formula	symmetry	system	lab value	method	remark	result
kesterite Na2S4SnZn	-	compare: mixture	-	PBE	-	volume in PBE 25.55 Å³ per atom; formation energy in PBE -0.842 eV per atom
MgCN2	R-3m	compare: mixture	formation enthalpy -60.3 kcal/mol (298 K)	PBE	-	volume in PBE 11.20 Å³ per atom; formation energy in PBE -0.597 eV per atom
SmZn5	#191	compare: unasked	volume 17.68 Å³/atom (diffraction)	PBE	4f levels left out	volume in PBE 17.52 Å³ per atom; formation energy in PBE -0.304 eV per atom
Fe4KSe4	#38	compare: mixture	-	PBE	-	volume in PBE 23.83 Å³ per atom; formation energy in PBE -0.444 eV per atom; largest moment on an atom in PBE 2.73 μB
Br3KNi	#194	compare: mixture	-	PBE	-	volume in PBE 29.06 Å³ per atom; formation energy in PBE -0.920 eV per atom; largest moment on an atom in PBE 1.38 μB
rhombohedral potassium hexafluoroarsenate(V)	-	compare: mixture	volume 14.17 Å³/atom (291 K, diffraction)	PBE	-	volume in PBE 15.73 Å³ per atom; formation energy in PBE -2.417 eV per atom
NiPW	#189	compare: mixture	-	PBE	-	volume in PBE 12.44 Å³ per atom; formation energy in PBE -0.362 eV per atom
spinel Sc2Se4Zn	-	compare: mixture	-	PBE	-	volume in PBE 24.21 Å³ per atom; formation energy in PBE -1.411 eV per atom
Cs4MnS4	#2	compare: mixture	-	PBE	-	volume in PBE 36.69 Å³ per atom; formation energy in PBE -0.928 eV per atom; largest moment on an atom in PBE 3.84 μB
ThPtGe	P63mc	compare: mixture	-	PBE	-	volume in PBE 21.98 Å³ per atom; formation energy in PBE -1.101 eV per atom
NiSiTi	#189	compare: structure	NiSiTi (Pnma): volume 13.19 Å³/atom (diffraction)	PBE	-	volume in PBE 13.22 Å³ per atom; formation energy in PBE -0.812 eV per atom; largest moment on an atom in PBE 0.00 μB
Br6MnNiRb2	#225	compare: mixture	-	PBE	-	volume in PBE 28.94 Å³ per atom; formation energy in PBE -1.038 eV per atom; largest moment on an atom in PBE 4.16 μB
C2Li5Nd3	#123	compare: mixture	-	PBE	4f levels left out	volume in PBE 23.21 Å³ per atom; formation energy in PBE -0.036 eV per atom
lithium orthothiostannate (Li4SnS4)	#82	compare: structure	-	PBE	-	volume in PBE 22.06 Å³ per atom; formation energy in PBE -1.033 eV per atom
Ni2Ta6C3S6	P-3m1	compare: mixture	-	PBE	-	volume in PBE 15.30 Å³ per atom; formation energy in PBE -0.811 eV per atom
Cs2Li4Mo3O12	P1	compare: elements	-	PBE	-	volume in PBE 19.65 Å³ per atom; formation energy in PBE -2.182 eV per atom